[r2SCAN] AuAgS4 [P2/c]: density = 5.747 g/cm³, mean distance to the nearest neighbour = 2.188 Å, lattice constant a = 8.046 Å, lattice constant b = 4.242 Å, lattice constant c = 8.648 Å, β of the conventional cell = 122.0 °
[AM05] MgZn2In2O6 [R3m], +2% biaxial strain in the (11-20) plane: theoretical smallest direct gap = 1.019 eV
[HSEsol] Y2SiS [P4/mmm], on the lattice of Y2SiSe: theoretical band gap = 0.00 eV
[LDA] Au10ZnAg [C2/m] (remark: doubtful: it includes the strain energy of another functional's geometry): energy of mixing from Au5Ag and Au5Zn in the Cmmm structure = -3.173 meV/atom
[HSE06+BSE] Sr2ScNbO6 [Fm-3m]: binding energy of the lowest direct exciton = 0.524 eV, refractive index at 589 nm with excitons = 2.280
[SevenNet-l3i5 (machine-learned potential)] GaLaOTe2 [Pca21, No. 29] (remark: without LO-TO splitting): top optical phonon = 442 cm-1
[HSE06] VMo2C2 [R-3m, No. 166]: theoretical band gap = 0.00 eV
[SevenNet-0 (machine-learned potential)] BaAu2GaGe [I-4m2], -0.75% biaxial strain in the (110) plane (remark: without LO-TO splitting): top optical phonon = 145 cm-1
[PBEsol] Al3In2CuY3 [P-62m, No. 189]: elastic constant C33 = 127.0 GPa, elastic constant C44 = 74.80 GPa, Poisson's ratio (Hill average) = 0.255, longitudinal speed of sound in a polycrystal = 5.021 km/s, transverse speed of sound in a polycrystal = 2.879 km/s, elastic Debye temperature = 344.1 K
[r2SCAN] PoAlGaTe4 [I-4, No. 82]: theoretical band gap = 1.63 eV
[r2SCAN] SnInCuBa [R3m, No. 160], on the lattice of BaPdInSn: density of states within about 0.2 eV of the Fermi level = 0.449 states/eV per atom, mean Fermi velocity = 3.926 10⁵ m/s, Drude plasma energy (mean over directions) = 2.777 eV, Drude plasma energy (in the basal plane) = 3.032 eV, Drude plasma energy (along c) = 2.181 eV, resistivity times mean free path, ρλ (mean over directions) = 34.88 10⁻¹⁶ Ω m²
[rVV10] Bi4SnS7 [P-3m1, No. 164], -1.2% uniaxial strain along [11-20]: energy relative to the unstrained cell = 0.817 meV/atom, uniaxial stress, positive in tension = -0.823 GPa
[PBEsol] Mg2NaKP2 [P4mm, No. 99]: lowest optical phonon at the zone centre (negative if imaginary) = 97.65 cm⁻¹, mean lattice thermal conductivity at 300 K = 1.750 W/(m K), lattice thermal conductivity across the c axis at 300 K = 2.228 W/(m K), lattice thermal conductivity along the c axis at 300 K = 0.794 W/(m K), mean lattice thermal conductivity at 300 K with a single isotope of each element = 1.771 W/(m K)
[HISS] In2Ni6N [Fm-3m, No. 225] (remark: without LO-TO splitting): top optical phonon = 574 cm-1
[HSE06] Ga2Ir2YMg [P-3m1, No. 164], -2% biaxial strain in the (0001) plane: volume = 17.1 Å³/atom
[HISS] BeZnGe2Bi4 [I-4, No. 82]: density of states within about 0.2 eV of the Fermi level = 0.011 states/eV per atom
[r2SCAN] InAu5 [C2/m, No. 12]: bulk modulus = 136 GPa
[MACE-MPA-0 (machine-learned potential)] ZnCu6Au [P4/mmm, No. 123]: elastic constant C44 = 70.45 GPa, Poisson's ratio (Hill average) = 0.352, longitudinal speed of sound in a polycrystal = 4.244 km/s, transverse speed of sound in a polycrystal = 2.029 km/s, elastic Debye temperature = 288.4 K
[r2SCAN] Mg3CaH4N4 [P2, No. 3]: highest zone-centre vibration of the computed cell = 3282 cm⁻¹
[PBEsol] Zn6CdO7 [R3m, No. 160] (remark: doubtful: the gap is so narrow that the bands may be crossed or inverted): theoretical smallest direct gap = 0.130 eV
[r2SCAN] VTa2C3 [P-3m1, No. 164]: volume = 10.4 Å³/atom
[HSE06] AuK5I2Br2 [Cm, No. 8]: theoretical band gap = 3.96 eV
[rVV10] Zr2SSe2Te [P3m1, No. 156]: elastic constant C33 = 43.41 GPa, elastic constant C44 = 10.60 GPa, Poisson's ratio (Hill average) = 0.251
[Vashishta (force field)] zinc blende indium phosphide [F-43m, No. 216], +2.4% uniaxial strain along [110]: volume = 25.5 Å³/atom; vs measured: unstrained InP (F-43m): volume 25.03 Å³/atom (diffraction)
[PBEsol] KNa2PO3S [Cm]: shear modulus (Hill average) = 19.53 GPa, Young's modulus (Hill average) = 49.54 GPa, Poisson's ratio (Hill average) = 0.269, longitudinal speed of sound in a polycrystal = 4.992 km/s, transverse speed of sound in a polycrystal = 2.808 km/s
[PBEsol] ordered W0.5Mo0.5Pt2 [P4/mmm, No. 123], +2.4% uniaxial strain along [001]: theoretical band gap = 0.00 eV
[PBEsol+SOC] Fe2NiPd [C2/m]: density of states within about 0.4 eV of the Fermi level = 0.755 states/eV per atom, largest spin moment on one atom = 2.706 μB, largest orbital moment on one atom, in size = 0.060 μB
[HSE06] NiLa2O2 [I4/mmm, No. 139]: energy of formation = -2.26 eV/atom
[HSE06] RuLa3Sb [Pm-3m, No. 221]: volume = 31.8 Å³/atom
[HISS] copper diselenite [C2/c, No. 15] (remark: not the ground state): largest spin moment on one atom = 0.788 μB; vs measured: ordered moment 0.52 μB (monoclinic, single crystal, for Cu, 6 K, single-crystal neutron diffraction)
[r2SCAN] ordered ScSi1.5Ge0.5 [R-3m, No. 166]: energy of formation = -0.22 eV/atom
[MS0] BaAl2O4 [C2]: volume = 15.0 Å³/atom; vs measured: BaAl2O4 (P6322): volume 14.82 Å³/atom (diffraction)